Q: What does PET-OMat-S (machine-learned potential) give for tetragonal SnZn$_{3}$Se$_{4}$ (P4/mmm, #123) (remark: without LO-TO splitting)?
A: The ω$_{max}$(Γ) is 169 1/cm.

Task: estimate the HSE06@PBE result for a 2D form of MoSSe (-3% in-plane biaxial strain).
Answer: E$_{vac}$ − E$_{VBM}$ 5.6 eV

Q: What does revTPSS give for cubic K$_{2}$ReBr$_{6}$ (Fm$\bar{3}$m, #225) (remark: not the ground state)?
A: The maximum spin magnetic moment on a single atom is 2.367 μB.

Q: What does LDA give for TiO2-II (Pbcn) (+1% uniaxial strain along [001], other dimensions held) (remark: doubtful)?
A: The electron effective mass is 1.82 mₑ.
Measurements on unstrained TiO2 (anatase, I41/amd) find an electron mass of 1 m_e (single crystal).

Task: estimate the LDA result for alpha-BeCl2 (Ibam) (+1.2% biaxial strain in the (001) plane).
Answer: atomic volume 21 Å^3/atom
In experiments on unstrained BeCl2 (Ibam), the volume is 22.58 Å³/atom (diffraction).

Q: What does PET-MAD-S 1.6+D3(BJ) (machine-learned potential) give for Ca4CBr4 (I4/mmm)?
A: The C44 is 34.04 GPa, the Poisson's ratio from the Hill-averaged bulk and shear moduli is 0.257, the isotropic aggregate V$_{P}$ is 4.702 km s⁻¹, the S-wave velocity of the polycrystalline material is 2.689 km s⁻¹ and the Debye temperature from elastic wave velocities is 306.9 K.

Q: What does r²SCAN give for LiF (Fm-3m) (remark: doubtful: it includes the strain energy of another functional's geometry)?
A: The formation enthalpy is -3.1 eV atom⁻¹.
As measured, it has a formation enthalpy of -616.9 kJ/mol, or -3.197 eV/atom (298 K, NIST-JANAF thermochemical tables).

Q: What does PBEsol give for PbFCl-type BaFI (uniaxial strain ∥ [100]: +0.8%)?
A: The computed direct gap E$_{g}$,dir is 3.742 eV.

Task: estimate the SevenNet-0 (machine-learned potential) result for orthorhombic Si$_{2}$GeO$_{6}$ (C222, #21) (ε$_{biax}$ = -2.4% in the (001) plane).
Answer: atomic volume 15 Å^3/atom

Task: estimate the PBE+D3(BJ) result for hexagonal CdIn$_{2}$GeO$_{6}$ (P$\bar{6}$m2, #187).
Answer: atomic volume 13 Å^3/atom

Task: estimate the PBE result for a 2D form of MoZrTiS$_{6}$.
Answer: work function 5.7 eV

Q: What does MACE-MPA-0 (machine-learned potential) give for tetragonal Pb$_{2}$RuTaO$_{6}$ (P4/mmm, #123)?
A: The softest optical mode frequency at q = 0 (negative if unstable) is -63.70 1/cm.

Task: estimate the PBEsol result for trigonal Cd$_{3}$S$_{2}$Se (P3m1, #156) (uniaxial strain ∥ [0001]: -1%).
Answer: lattice parameter a 4.196 Å, unit-cell edge length c 20.31 Å, crystal density 5.151 g cm⁻³, average nearest-neighbor distance 2.544 Å, shortest Se–X distance (X in the first shell) 2.603 Å and longest Se bond length in the first coordination shell 2.628 Å

Q: What does PBE give for MgCdSn2O6 (R3)?
A: The atomic volume is 13 Å^3/atom.

Q: What does HSE06 give for VNbAs2Cl2 (P2/m)?
A: The maximum spin magnetic moment on a single atom is 2.072 μB.

Task: estimate the PET-OMAD-S+D3(BJ) (machine-learned potential) result for 2H-CuInO$_{2}$ (ε$_{biax}$ = +1.2% in the (0001) plane).
Answer: softest optical mode frequency at q = 0 (negative if unstable) 27.18 1/cm

Q: What does rev-vdW-DF2 give for orthorhombic ordered PbS$_{0.875}$Se$_{0.125}$ (Fmm2, #42)?
A: The atomic volume is 26 Å^3/atom.

Q: What does PBEsol give for rhombohedral ordered Ga$_{0.625}$Al$_{0.375}$P$_{0.5}$As$_{0.5}$ (R3m, #160)?
A: The computed E$_{gap}$ is 0.9 eV.

Task: estimate the revTPSS result for rhombohedral BaSrNBr (R3m, #160).
Answer: atomic volume 27 Å^3/atom

Q: What does PBEsol give for a sheet of ZnSn3O4?
A: The electron effective mass is 0.68 mₑ.

Task: estimate the SevenNet-l3i5 (machine-learned potential) result for rock-salt InN (Fm-3m) (on the lattice of HfN) (remark: without LO-TO splitting).
Answer: ω$_{max}$(Γ) 378 1/cm
In experiments on InN (F-43m), the highest zone-centre phonon is 457 cm⁻¹ (film, Raman scattering).

Q: What does PBE give for hexagonal ZnO (P6$_{3}$mc, #186)?
A: The softest optical mode frequency at q = 0 (negative if unstable) is 68.89 1/cm.

Task: estimate the SevenNet-l3i5 (machine-learned potential) result for orthorhombic ordered AlP$_{0.25}$As$_{0.75}$ (Amm2, #38).
Answer: formation enthalpy -0.5 eV atom⁻¹

Task: estimate the PBE result for monoclinic Ti$_{3}$SiO$_{8}$ (P2/m, #10) ((001) in-plane biaxial strain of -3.6%, no out-of-plane cell relaxation) (remark: doubtful).
Answer: electron effective mass 1.06 mₑ